{"formula": "AgHgF₆", "sg": "P1̄", "case": "V_Hg⁰, 32-atom cell", "xc": "r2SCAN meta-GGA", "N(E) within ~0.4 eV of EF [states/eV per atom]": 0.196}
{"formula": "Ti₂NbSb", "sg": "P4/mmm", "case": "(110) face, 9.7 Å film", "xc": "HSE06 hybrid DFT", "computed band-gap energy [eV]": 0.0}
{"formula": "Ca₂LaIn₉", "sg": "P4/mmm", "case": "Hg_In (site 4 of 4), 1 in 18", "xc": "r2SCAN+SOC", "remark": "doubtful: it includes the strain energy of another functional's geometry", "energy of substitution [eV]": 0.0}
{"formula": "MgZnMo2N4", "sg": "P-3m1", "case": "neutral N vacancy (next to 3 Mg and 3 Mo), 32-atom cell", "xc": "BEEF-vdW", "total spin moment ms of the cell [μB]": 0.918, "max. atomic spin moment ms [μB]": 0.281}
{"formula": "CeAu₄Zn₂", "sg": "I4/mmm", "xc": "DFT-LDA", "net magnetic moment μ [μ_B/atom]": 0.1}
{"formula": "Hf₃Te", "sg": "P1", "xc": "GAM", "N(E) within ~0.4 eV of EF [states/eV per atom]": 0.650}
{"formula": "ordered In₀.₂Ga₀.₂Al₀.₆Sb", "sg": "R3m", "case": "(112̄0) face, 6.6 Å film", "xc": "DFT (PBEsol)", "remark": "doubtful", "work function [eV]": 4.8}
{"formula": "V3PO7", "case": "(11-20) film, about 8 Å thick (on the ordered crystal's own axes), with Mn for the outermost V", "xc": "HISS", "net magnetic moment μ [μ_B/atom]": 0.7}
{"formula": "ordered InTe₀.₅Se₀.₅", "sg": "P3̄m1", "case": "ultrathin sheet, 2 layers", "xc": "rev-vdW-DF2", "cleaving energy [J/m²]": 0.2}
{"formula": "GeTe₂", "sg": "I4̄2d", "case": "(110) face, 10.3 Å film", "xc": "SCAN", "computed min. direct gap [eV]": 0.606}
{"formula": "Pb₇S₃Se₄", "sg": "C2/m", "case": "(100) face, 8.6 Å film", "xc": "PET-OMAD-S (machine-learned potential)", "surface energy σ [J/m²]": 0.4}
{"formula": "Zr₃Ta₄C₇", "sg": "C2/m", "case": "Hf_Zr (site 1 of 2), 1 in 9", "xc": "r2SCAN+SOC", "remark": "doubtful: it includes the strain energy of another functional's geometry", "energy of substitution [eV]": -0.1}
{"formula": "Sc₃S₄", "sg": "P1̄", "case": "Cl_S (4-fold site), 1 in 16", "xc": "rVV10", "remark": "doubtful: it includes the strain energy of another functional's geometry", "energy of substitution [eV]": 0.2}
{"formula": "Zr₅VRu₄", "sg": "P4/mmm", "case": "(101) face, 12.7 Å film", "xc": "DFT (PBEsol)", "remark": "doubtful", "spin polarization near the Fermi level [%]": -1.80}
{"formula": "GaS", "sg": "C2/m", "xc": "HSE06+D3(BJ)", "computed largest energy gap near the Fermi level [eV]": 2.751, "computed HOMO-LUMO gap [eV]": 2.751, "measured": "GaS (2H beta layered hexagonal, P63/mmc): band gap 2.58 eV (300 K, optical absorption)"}
{"formula": "Co₅Pd", "sg": "P4/mmm", "xc": "DFT (PBEsol)", "elastic stiffness constant C13 [GPa]": 196.9, "elastic stiffness constant C33 [GPa]": 292.8, "elastic stiffness constant C44 [GPa]": 150.3, "max. atomic spin moment ms [μB]": 1.699, "ν (Hill average)": 0.306, "longitudinal wave speed cL in a polycrystal [km s⁻¹]": 6.058}
{"formula": "KTi₂F₇", "sg": "Cmmm", "case": "V_F⁰ (site 1 of 3), 30-atom cell", "xc": "DFT-LDA", "N(E) within ~0.4 eV of EF [states/eV per atom]": 0.439, "spin polarization near the Fermi level [%]": 94.78, "total spin moment ms of the cell [μB]": 7, "max. atomic spin moment ms [μB]": 1.176}
{"formula": "CsCo₂Se₂", "sg": "I4/mmm", "case": "Zn_Co, 10% Zn", "xc": "r2SCAN meta-GGA", "unit-cell edge length a [angstrom]": 3.946, "cell length c [angstrom]": 15.32, "mean distance between the dopant and its 4 nearest neighbours [angstrom]": 2.479, "relative change in mean atomic volume [%]": 1.591}
{"formula": "FeCo2Al8", "sg": "Immm", "case": "(001) surface, 15.9 Å film", "xc": "PBEsol+DMFT", "remark": "not the ground state", "largest long-lived d-shell local moment in the paramagnetic state [μB]": 0.529, "largest instantaneous d-electron local moment [μB]": 1.751, "quasiparticle mass enhancement 1/Z": 1.438}
{"formula": "Ti₄MoC₅", "sg": "R3̄m", "case": "N_C (site 1 of 3), 1 in 20", "xc": "r2SCAN meta-GGA", "unit-cell edge length a [angstrom]": 3.053, "cell length c [angstrom]": 37.59, "mean distance between the dopant and its 6 nearest neighbours [angstrom]": 2.157, "relative change in mean atomic volume [%]": -0.354}
{"formula": "Ti₂Pt₃Ni₃", "sg": "Pmmm", "xc": "r2SCAN meta-GGA", "volume [Å³ per atom]": 13}
{"formula": "BaLaTe₂", "sg": "R3̄m", "case": "P_Te, 1 in 14", "xc": "r2SCAN meta-GGA", "unit-cell edge length a [angstrom]": 4.714, "cell length c [angstrom]": 23.63, "mean distance between the dopant and its 6 nearest neighbours [angstrom]": 3.152, "relative change in mean atomic volume [%]": -1.178}
{"formula": "MnIr₄", "sg": "I4/m", "case": "(110) face, 4.2 Å film", "xc": "r2SCAN meta-GGA", "remark": "not the ground state", "work function [eV]": 5.0}
{"formula": "AlIn3Se4", "sg": "Cm", "xc": "rev-vdW-DF2", "volume [Å³ per atom]": 29}
{"formula": "Mg₈Ag₆Sn", "sg": "R3̄", "case": "(112̄0) face, 8.0 Å film", "xc": "DFT-LDA", "computed band-gap energy [eV]": 0.0}
{"formula": "Y₂VAsO₈", "sg": "I4̄m2", "xc": "HSE06 hybrid DFT", "volume [Å³ per atom]": 13}
{"formula": "LuVO₄", "sg": "C2/c", "case": "Te_V, 1 in 4", "xc": "HSE06 hybrid DFT", "unit-cell edge length a [angstrom]": 5.054, "cell length c [angstrom]": 11.03, "mean distance between the dopant and its 4 nearest neighbours [angstrom]": 1.909, "relative change in mean atomic volume [%]": 3.110}
{"formula": "ordered Rb₀.₅K₀.₅CaSb", "sg": "P4mm", "xc": "HSEsol", "effective mass of electrons [m0]": 0.23}
{"formula": "Zr₃FeN", "sg": "Cmcm", "case": "(110) face, 6.2 Å film", "xc": "r2SCAN meta-GGA", "N(E) within ~0.2 eV of EF [states/eV per atom]": 0.851}
{"formula": "Rb₃Cd₂Cl₇", "sg": "I4/mmm", "xc": "DFT-LDA", "effective mass of electrons [m0]": 0.41}
{"formula": "V₃S₄", "sg": "P6₃/m", "case": "Cl_S (4-fold site), 6.25% Cl", "xc": "r2SCAN meta-GGA", "N(E) within ~0.4 eV of EF [states/eV per atom]": 0.452}
{"formula": "CaOBr", "sg": "C2/m", "xc": "HSE06+D3", "computed min. direct gap [eV]": 5.082, "directionally averaged hole effective mass (harmonic mean) [m0]": 1.121}